Calculated properties

compound & symmetry & system & functional & remark & result & observed \\
\hline
AsBi$_3$GaIn$_3$ & Pmm2 & lattice fixed to that of In$_3$GaAsSb$_3$ & LDA & - & calculated band gap 0.0 eV & - \\
chromium tungsten antimonide (Cr$_3$WSb$_4$) & P2/m & - & MACE-MPA-0 (machine-learned potential) & doubtful: it relaxed to a cell whose proportions differ from the given one's by over 8% & E$_f$ 0.2 eV per atom & - \\
β-Sc & - & - & PBEsol & - & V/N 24 A^3/atom & Sc (P63/mmc): volume 24.97 Å³/atom (diffraction) \\
GeO$_6$Si$_2$ & C222 & lattice fixed to that of SnSi$_2$O$_6$ & LDA & - & CBM effective mass 0.51 m₀ & - \\
CuO & P42/mmc & +0.8% biaxial strain in the (001) plane & PET-MAD-S 1.6 (machine-learned potential) & - & V/N 11 A^3/atom & unstrained CuO (C2/c): volume 10.11 Å³/atom (diffraction) \\
ordered PtGe$_{0.5}$Si$_{0.5}$ & Pmc2$_1$ & biaxial ε$_∥$ = +2%, (001) plane & PBE & - & V/N 17 A^3/atom & - \\
indium telluride (InTe) & F-43m & - & PBEsol & - & density of states within about 0.2 eV of the Fermi energy 0.839 states/eV per atom; ⟨v$_F$⟩ 4.028 10⁵ m/s; ΔE relative to I4/mcm 233.2 meV per atom & - \\
ordered GeS$_{0.125}$Se$_{0.875}$ & Pm & biaxial ε$_∥$ = -1.5%, (001) plane & HSE06@PBE & - & calculated direct gap E$_g$,dir 0.854 eV & - \\
rhombohedral Bi2Se3 & R-3m & +2% biaxial strain in the (0001) plane & PBE+D3(BJ) & without LO-TO splitting & highest optical phonon frequency at Γ 172 cm^-1 & unstrained Bi2Se3 (rhombohedral alpha, R-3m): highest zone-centre phonon 172 cm⁻¹ (single crystal, Raman spectroscopy) \\
NaZnAs & P4/nmm & - & revPBE & - & V/N 22 A^3/atom & - \\
tetragonal perovskite O$_3$RuSr & I4/mcm & - & PBE & - & V/N 12 A^3/atom & O3RuSr (Pnma): volume 12.08 Å³/atom (diffraction) \\
In$_4$S$_2$SeTe & P3m1 & - & GW (G0W0 from PBE) & - & calculated band gap 0.7 eV & - \\